Within rev-vdW-DF2, Hf₂SnSSe₅ (space group P3m1, #156) (+2.4% uniaxial strain along [11-20]) is found to have a theoretical minimum direct band gap of 1.025 eV.
SnSe2 (space group Pa-3) was studied in HISS (remark: doubtful), where its theoretical minimum direct band gap equals 0.806 eV. In the lab, SnSe2 (CdI2 type, P-3m1) shows a smallest direct gap of 1.62 eV (single crystal, 300 K, forbidden direct transitions, optical absorption edge).
Within HSE06, MgPb₂I₆ (space group C2/m, #12) is found to have a theoretical minimum direct band gap of 3.360 eV.
Within HISS, CO2 (space group R-3c) (at 2 GPa) is found to have a theoretical minimum direct band gap of 9.836 eV.
CuPt-ordered In₀.₅Al₀.₅P (space group R3m, #160) was studied in BEEF-vdW, where its theoretical minimum direct band gap equals 1.509 eV. In experiments on In0.5Al0.5P (zincblende random alloy, F-43m), the smallest direct gap is 2.6 eV (film, low-temperature optical absorption).
Within HISS, Sr₂Mn₂OTe₂F₂ (space group I4/mmm, #139) (on the lattice of Sr2Mn2OSe2F2) is found to have a theoretical minimum direct band gap of 3.024 eV and a largest atomic spin magnetic moment of 4.248 μ_B.
TeSeO6 (space group R-3) was studied in evGW0@r2SCAN, where its theoretical minimum direct band gap equals 3.054 eV.
Within evGW0@r2SCAN, Ba₂LaTaO₆ (space group C2/m, #12) (-2% biaxial strain in the (001) plane) is found to have a theoretical minimum direct band gap of 5.556 eV.
K2PbHfTe4 (space group P2/m) (at 0.5 GPa) was studied in DD-PBE0, where its theoretical minimum direct band gap equals 0.964 eV.
IBrCl2 (space group P-1) was studied in r2SCAN+D4, where its theoretical minimum direct band gap equals 1.718 eV.
BiSb3P4Te4 (space group P1) was studied in M06-SX, where its theoretical minimum direct band gap equals 1.188 eV.
Within r2SCAN+SOC, ScGa4AlP6 (space group P3m1) is found to have a theoretical minimum direct band gap of 2.017 eV.